Relaxed structures from a DFT study of Cu on Y's site in YF3 (Pnma)

They can include metastable forms and reference structures, such as a clean host or a free molecule. Learned potentials proposed many of the starting structures, and made any amorphous part.

A periodic cell (CuF72Y23, charge +3, net moment 1 μB), relaxed in DD-RSH-CAM with forces of up to 0.17 eV/Å left:
96
Lattice="6.3732 -6.8609 4.3766 -6.3732 -6.8609 -4.3766 6.3732 0 -8.7532" pbc="T T T"
Cu 0.464 -6.432 -12.093
F 2.111 -6.495 -11.549
Y 2.361 -8.671 -10.592
F 2.828 -5.135 -9.469
F 0.984 -7.285 -9.333
Y 5.421 -1.9 -9.256
Y 5.426 -8.518 -8.975
F 3.252 -8.551 -8.406
Y 0.869 -5.134 -8.411
F 5.25 -3.858 -8.263
F 5.241 -10.577 -8.208
F 5.242 -6.37 -8.244
F -1.034 -6.367 -8.148
F 8.128 -10.644 -7.377
F 2.093 -10.645 -7.172
F 2.241 -3.834 -7.195
F 6.565 -1.434 -7.161
F 2.208 -6.37 -7.129
F 8.464 -6.377 -7.126
F 8.441 -3.849 -7.125
F 6.539 -8.506 -7.041
Y 3.937 -11.863 -6.932
F 0.156 -8.523 -6.908
Y 4.065 -5.107 -6.721
F 6.302 -12.251 -6.381
Y 2.383 -1.657 -6.367
Y 2.336 -8.513 -6.289
Y 8.645 -8.422 -6.294
F 6.227 -5.127 -6.209
F -0.07 -5.113 -6.139
F 4.188 -9.809 -6.008
F 4.239 -7.286 -6.02
F 4.257 -2.91 -6.004
F 4.248 -0.366 -6.045
F -2.122 -7.275 -5.922
F 7.383 -9.926 -5.135
F 7.278 -2.952 -4.996
F 1.118 -2.934 -4.957
F 3.05 -11.943 -4.89
F 1.081 -9.81 -4.893
F 1.108 -7.295 -4.862
F 7.361 -7.272 -4.927
F -5.469 -7.25 -4.862
F 9.361 -5.11 -4.846
F 3.067 -5.109 -4.75
Y -0.799 -8.58 -4.559
Y 5.518 -8.569 -4.615
F -3.002 -5.013 -4.564
Y 5.46 -1.644 -4.51
Y 0.981 -11.981 -4.249
F 9.688 -8.551 -4.103
Y 0.932 -5.098 -4.118
Y 7.166 -5.113 -4.131
F 11.585 -6.427 -3.964
F -3.063 -8.582 -3.947
F 3.393 -8.506 -3.927
F 3.352 -1.654 -3.882
F 5.376 -10.729 -3.838
F -0.882 -6.472 -3.756
F 5.317 -6.382 -3.817
F -0.876 -3.817 -3.778
F 5.308 -3.832 -3.804
F -0.935 -10.754 -3.736
F 8.524 -6.356 -2.786
F 2.177 -13.211 -2.684
F 2.235 -10.659 -2.666
F 6.61 -8.565 -2.662
F 2.199 -6.374 -2.671
F 2.201 -3.821 -2.695
Y -2.235 -5.21 -2.516
F 0.154 -1.699 -2.528
Y 4.069 -5.1 -2.413
Y 4.086 -11.956 -2.313
F 0.225 -8.771 -2.338
Y 2.455 -8.477 -1.939
Y 2.414 -1.699 -1.877
F 6.252 -5.104 -1.8
F -2.339 -3.032 -1.817
F 0.066 -11.669 -1.663
F -2.177 -9.891 -1.673
F -2.183 -7.331 -1.694
F -0.151 -5.124 -1.749
F 4.338 -9.764 -1.634
F 4.277 -2.971 -1.563
F 4.297 -7.221 -1.517
F 0.92 -11.584 -0.651
F 7.448 -7.275 -0.583
F 1.01 -7.363 -0.505
F 1.004 -2.984 -0.545
F 3.053 -5.121 -0.333
Y 5.618 -8.555 -0.246
Y 0.783 -5.159 0.248
F 3.153 -8.676 0.34
F 5.503 -6.343 0.711
Y 3.904 -5.108 1.807
F 4.203 -7.289 2.622

A periodic cell (CuF72Y23, charge +3, net moment 3 μB), relaxed in DD-RSH-CAM:
96
Lattice="6.3732 -6.8609 4.3766 -6.3732 -6.8609 -4.3766 6.3732 0 -8.7532" pbc="T T T"
Cu 0.463 -6.476 -12.08
F 2.154 -6.52 -11.54
Y 2.399 -8.667 -10.562
F 2.839 -5.134 -9.458
F 0.986 -7.287 -9.329
Y 5.404 -1.891 -9.304
Y 5.441 -8.521 -8.967
F 3.264 -8.548 -8.403
Y 0.868 -5.13 -8.421
F 5.255 -3.835 -8.259
F 5.244 -10.578 -8.204
F 5.254 -6.362 -8.238
F -1.036 -6.365 -8.14
F 8.141 -10.672 -7.37
F 2.098 -10.644 -7.179
F 2.242 -3.83 -7.192
F 6.567 -1.326 -7.164
F 2.208 -6.369 -7.128
F 8.453 -6.369 -7.13
F 8.444 -3.832 -7.124
F 6.537 -8.515 -7.037
Y 3.948 -11.869 -6.931
F 0.162 -8.524 -6.902
Y 4.064 -5.101 -6.723
F 6.285 -12.254 -6.356
Y 2.392 -1.656 -6.367
Y 2.341 -8.515 -6.282
Y 8.636 -8.421 -6.302
F 6.225 -5.118 -6.204
F -0.073 -5.11 -6.139
F 4.19 -9.806 -6.007
F 4.244 -7.281 -6.021
F 4.271 -2.903 -6.004
F 4.251 -0.369 -6.034
F -2.121 -7.28 -5.922
F 7.384 -9.919 -5.127
F 1.123 -2.936 -4.962
F 7.266 -2.937 -5.017
F 3.054 -11.941 -4.885
F 1.081 -9.811 -4.891
F 1.107 -7.295 -4.86
F 7.357 -7.272 -4.929
F 9.348 -5.104 -4.861
F 3.068 -5.105 -4.747
Y -0.801 -8.587 -4.555
Y 5.515 -8.57 -4.612
F -2.998 -5.019 -4.574
Y 5.453 -1.643 -4.479
Y 0.982 -11.981 -4.249
F 9.686 -8.552 -4.116
Y 0.928 -5.096 -4.12
Y 7.168 -5.106 -4.132
F 11.549 -6.443 -3.979
F -3.05 -8.589 -3.93
F 3.392 -8.504 -3.929
F 3.341 -1.659 -3.88
F 5.377 -10.723 -3.838
F -0.881 -6.477 -3.753
F 5.318 -6.384 -3.816
F -0.882 -3.818 -3.787
F 5.31 -3.831 -3.8
F -0.931 -10.757 -3.73
F 8.53 -6.357 -2.79
F 2.179 -13.216 -2.688
F 2.221 -10.664 -2.656
F 6.605 -8.562 -2.653
F 2.194 -6.371 -2.67
F 2.194 -3.821 -2.69
F 0.145 -1.712 -2.552
Y -2.242 -5.22 -2.525
Y 4.068 -5.097 -2.414
Y 4.082 -11.955 -2.318
F 0.227 -8.777 -2.332
Y 2.451 -8.479 -1.943
Y 2.409 -1.696 -1.869
F -0.154 -5.116 -1.751
F 6.252 -5.105 -1.8
F -2.355 -3.037 -1.831
F -2.162 -9.897 -1.666
F -2.149 -7.334 -1.679
F 0.064 -11.71 -1.638
F 4.331 -9.763 -1.644
F 4.276 -2.971 -1.563
F 4.291 -7.22 -1.521
F 0.916 -11.608 -0.627
F 7.454 -7.275 -0.587
F 1.011 -7.36 -0.505
F 0.994 -2.969 -0.538
F 0.898 -0.411 -0.524
Y 5.622 -8.557 -0.268
F 3.049 -5.116 -0.333
Y 0.782 -5.141 0.246
F 3.135 -8.684 0.332
F 5.501 -6.345 0.704
Y 3.902 -5.107 1.799
F 4.189 -7.291 2.593

A periodic cell (CuF72Y23, charge +1, net moment 3 μB), relaxed in DD-RSH-CAM with forces of up to 0.21 eV/Å left:
96
Lattice="6.3732 -6.8609 4.3766 -6.3732 -6.8609 -4.3766 6.3732 0 -8.7532" pbc="T T T"
F 1.924 -6.639 -11.806
Y 2.321 -8.676 -10.668
F 1.06 -7.332 -9.335
F 2.892 -5.175 -9.326
Y 5.517 -8.468 -9.047
Y 5.47 -1.714 -8.951
Y 0.812 -5.165 -8.468
F 3.383 -8.594 -8.358
F 5.728 -10.855 -8.204
F 5.307 -6.388 -8.249
F 5.289 -3.882 -8.228
F -1.034 -6.476 -8.125
F 8.305 -10.9 -7.288
F 2.18 -10.761 -7.089
F 6.556 -8.531 -7.065
F 2.186 -6.433 -7.129
F 8.545 -6.399 -7.116
F 2.16 -3.893 -7.127
F 8.571 -3.906 -7.082
F 0.179 -8.58 -6.978
Y 4.114 -12.076 -6.853
F 6.501 -1.819 -6.928
Y 4.043 -5.146 -6.765
Y 2.358 -8.596 -6.328
Y 8.682 -8.531 -6.311
Y 2.321 -1.736 -6.313
F 6.237 -5.141 -6.177
F 4.28 -9.85 -6.094
F -0.194 -5.133 -6.125
F 4.247 -7.301 -6.03
F 4.204 -3.009 -6.002
F 4.182 -0.489 -5.967
F 6.056 -12.079 -5.926
F -2.193 -7.278 -5.948
F 7.394 -9.856 -4.992
F 1.039 -9.836 -4.941
F 1.027 -7.288 -4.914
F 7.4 -7.292 -4.944
F 1.003 -2.984 -4.891
F 7.434 -3.027 -4.889
F 3.087 -12.021 -4.776
F 3.01 -5.131 -4.77
F 9.449 -5.131 -4.766
Y 5.539 -8.592 -4.651
F -5.148 -7.189 -4.682
Y -0.829 -8.577 -4.631
Y 5.533 -1.728 -4.631
Y 0.912 -12.006 -4.195
Y 7.234 -5.158 -4.089
Y 0.827 -5.134 -4.123
F 3.357 -8.566 -4.022
F 9.676 -8.61 -3.975
F -2.972 -8.66 -3.922
F 3.364 -1.758 -3.913
F 5.324 -10.705 -3.786
F 11.597 -6.56 -3.808
F -1.085 -6.386 -3.827
F 5.334 -6.424 -3.828
F -1.084 -3.851 -3.814
F 5.347 -3.884 -3.832
F -0.948 -10.76 -3.728
F 2.144 -13.311 -2.767
F 2.159 -10.689 -2.807
F 2.166 -6.399 -2.755
F 8.529 -6.443 -2.734
F 2.134 -3.864 -2.704
F 6.538 -8.586 -2.618
F 0.137 -8.516 -2.575
Y 4.011 -12.002 -2.505
Y -2.359 -5.126 -2.451
Y 4.039 -5.125 -2.456
F 0.163 -1.644 -2.452
Y 2.388 -8.505 -2.028
Y 2.381 -1.739 -1.923
F -0.201 -5.122 -1.78
F 6.217 -5.15 -1.783
F -2.278 -7.268 -1.685
F -2.283 -3.027 -1.67
F -2.09 -9.88 -1.565
F 4.194 -9.825 -1.624
F 4.239 -7.274 -1.604
F 4.256 -2.998 -1.621
F 0.081 -11.976 -1.535
F 1.119 -9.748 -0.622
F 1.046 -7.252 -0.577
F 7.392 -7.32 -0.555
F 2.724 -11.907 -0.542
F 1.042 -2.939 -0.481
F 3.041 -5.128 -0.412
Y 5.514 -8.562 -0.212
Cu 1.002 -11.454 -0.046
Y 0.855 -5.118 0.263
F 3.342 -8.58 0.444
F 5.414 -6.399 0.648
Y 4.067 -5.162 1.975
F 4.205 -7.318 2.731
